Calculated properties

36H-SiC, +4.5% [0001]/[11-20] shear strain by HSE -> calculated Eg 2.42 eV; vs lab value: unstrained SiC (4H, P63mc): band gap = 3.26 eV (indirect)
Sr₄Sb₂Se (space group I4/mmm) by HSE -> calculated Eg 1.17 eV
Eu₃Zn₆Al₃SiGe₂ (space group C2) by GGA-PBEsol -> calculated Eg 0.00 eV
Ti4B3C (space group Pm-3m), on the lattice of Hf4B3C by BLYP -> calculated Eg 0.00 eV
antiferrodistortive SrTiO₃, -3% biaxial strain parallel to (001) by PBEsol0 -> calculated Eg 4.33 eV; vs lab value: unstrained SrTiO3 (perovskite, I4/mcm): band gap = 3.22 eV (single crystal, 8 K, photoluminescence)
Cu₂CaGeS₂Se₂ (space group C2) by HSE -> calculated Eg 2.20 eV
InBiS (space group C2/m) by HSE06+D3(BJ) -> calculated Eg 1.01 eV
Zr3Se2Te4 (space group P-3m1) by optB88-vdW -> calculated Eg 0.00 eV
RbKNaBi (space group P63mc) by HSE -> calculated Eg 0.37 eV
ordered ZnS₀.₁₂₅Se₀.₈₇₅ (space group P3m1) by MS1 -> calculated Eg 1.75 eV
Bi₄As₂Te₃ (space group P-3m1) by HSE06+D3 -> calculated Eg 0.46 eV
Ba₂GaFe₃O₈ (space group P3) by HSE (remark: not the ground state) -> calculated Eg 3.12 eV
Ga7AlS8 (space group P3m1) by rSCAN -> calculated Eg 1.72 eV
Cu5FCl4 (space group I4/mmm) by mBJ -> calculated Eg 0.98 eV
ordered Sn₀.₇₅Si₀.₂₅ (space group Pmma) by LDA -> calculated Eg 0.00 eV
Pb₂MnWO₆ (space group Fm-3m) by LAK -> calculated Eg 0.52 eV
InBrF (space group C2/m) by evGW0@PBEsol -> calculated Eg 3.76 eV
ordered BaMgAl₀.₂₅Ga₀.₇₅ (space group I4mm), uniaxial strain ε = +0.75% along [110] by HSE -> calculated Eg 0.00 eV
La3CuSnSe7 (space group P63) by HSE -> calculated Eg 2.27 eV
Pd₆AuCu₂Sn₃ (space group Pmmm), -0.75% biaxial strain parallel to (010) by HSE -> calculated Eg 0.00 eV
W₂MoCo₂Si₄ (space group P3m1) by HSE03+SOC -> calculated Eg 0.00 eV
Sr₂IrRhZn₄ (space group Amm2), +1.12% [001]/[100] shear strain by HISS -> calculated Eg 0.00 eV
Pt₂Pd₈MgInGe₂ (space group I4/mmm), +2.4% biaxial strain parallel to (001) by r²SCAN -> calculated Eg 0.00 eV
Sr₂AgBi (space group Pm-3m) by r²SCAN -> calculated Eg 0.00 eV
C5H9F4Hg2NO2 (space group P1) by r2SCAN+rVV10 -> calculated Eg 2.73 eV
In₃Ga₂N₂Sb₃ (space group C2) by optB88-vdW -> calculated Eg 0.00 eV
C₈H₆N₂O₂Te₄ (space group P-1) by vdW-DF3-opt2 -> calculated Eg 0.00 eV
Cd₅ZnSSe₅ (space group P3m1), -2% biaxial strain parallel to (0001) by GW (G0W0 from r2SCAN) -> calculated Eg 1.52 eV
MgPd₄O₈ (space group R-3m), +3.6% [11-20]/[1-100] shear strain by HSE03+SOC (remark: doubtful) -> calculated Eg 0.64 eV
ordered Cs₀.₅Li₀.₅Sn₂Cl₅ (space group I422) by r2SCAN+rVV10 -> calculated Eg 3.26 eV
B11 TiAg (space group P4/nmm), +1.6% uniaxial strain along [110] by r²SCAN -> calculated Eg 0.00 eV
Mo₂Co₅Rh (space group Amm2), +3% biaxial strain parallel to (010) by optB86b-vdW -> calculated Eg 0.00 eV